Crystal  Space group  Case  Method  Remark  Result  experiment
BaBiO₂Br  I4mm, #107  -1% uniaxial strain along [110]  PET-OMAD-S (machine-learned potential)  -  volume 22 Å³ per atom  -
AgScF₄  P4/mmm, #123  at 16 GPa  r²SCANh  -  theoretical band gap 3.6 eV  -
WMoO₆  -  two-dimensional crystal, -1% biaxial strain in its plane  DFT-HSE06  doubtful  electron affinity 7.4 eV  -
AgPd2AuIn2  P3m1  -  DFT-PBEsol  -  volume 17 Å³ per atom  -
NaZn3Al  P6/mmm  -  PET-MAD-S 1.6 (machine-learned potential)  -  elastic constant C44 10.14 GPa; Poisson's ratio (Hill average) 0.353; longitudinal speed of sound in a polycrystal 4.150 km/s; transverse speed of sound in a polycrystal 1.977 km/s; elastic Debye temperature 256.1 K  -
KLaZr₂O₆  I-42m, #121  at 4.5 GPa  SevenNet-l3i5 (machine-learned potential)  -  volume 14 Å³ per atom  -
GaP  R-3m, #166  -  HSE06+D3(BJ)  -  theoretical band gap 1.5 eV  GaP (F-43m): band gap 2.25 eV (p-type)
BAl₃N₄  P3m1, #156  -  DFT-HSE06  -  theoretical band gap 5.5 eV  -
wurtzite InN  P63mc  -  HSEsol  -  theoretical smallest direct gap 0.653 eV  band gap 0.69 eV
rock-salt NaBr  Fm-3m  -  DFT-r2SCAN  -  melting point 974.6 K  melting point 747 °C (NaCl type)
SrCaHf2O6  P4/mmm  at 3 GPa  GW (G₀W₀@PBE)  -  theoretical smallest direct gap 5.532 eV  -
KInOSe  Pmm2, #25  +2.4% uniaxial strain along [100]  MACE-MPA-0 (machine-learned potential)  -  energy relative to the unstrained cell 2.758 meV/atom; uniaxial stress, positive in tension 1.414 GPa  -
AgSn  Pm-3m, #221  -  vdW-DF-C09  -  theoretical band gap 0.0 eV  -
BaTaTe₃  P6₃/mmc, #194  -  PET-OMAD-S (machine-learned potential)  -  volume 31 Å³ per atom  -
Ti3V2Ge3  P63/mcm  -0.8% uniaxial strain along [0001]  LDA (VWN)  -  density of states within about 0.4 eV of the Fermi level 0.754 states/eV per atom  -
NiCu4Zn5  P4/mmm  -1.6% biaxial strain in the (001) plane  DFT-PBE  -  lattice constant a 2.680 Å; lattice constant c 17.93 Å; density 8.250 g/cm³; mean distance to the nearest neighbour 2.597 Å; shortest distance from Zn to its first shell of neighbours 2.532 Å; longest distance from Zn to its first shell of neighbours 2.680 Å  -
CaIn2Si2  P4mm  +1% uniaxial strain along [001]  PBE+D3(BJ)  -  theoretical band gap 0.0 eV  -
MgAs2TiS6  R3  -  AM05  doubtful  mean electron mass 1.14 electron masses  -
Fe₆GaSb  P-6m2, #187  no spin  DFT-r2SCAN  -  density of states within about 0.2 eV of the Fermi level 2.525 states/eV per atom  -
MnPd  R-3m, #166  -  PET-OMat-S (machine-learned potential)  not the ground state  volume 15 Å³ per atom  MnPd (P4/mmm): volume 14.84 Å³/atom (diffraction)
Ba2BiTaO6  P4/mmm  at 8 GPa  DFT (LDA)  -  lattice constant a 4.173 Å; lattice constant c 8.358 Å; density 8.678 g/cm³; mean distance to the nearest neighbour 2.205 Å; shortest distance from O to its first shell of neighbours 1.906 Å; longest distance from O to its first shell of neighbours 2.086 Å  -
NiTi2S2Se2  C2/m  -  r²SCAN+rVV10  -  density of states at the Fermi level 0.287 states/eV per atom  -
WNI  -  sheet, on the lattice of WNBr  DFT-PBEsol  doubtful  work function 5.0 eV  -
ScBN2  Pmm2  -  r²SCAN+rVV10  -  volume 10 Å³ per atom  -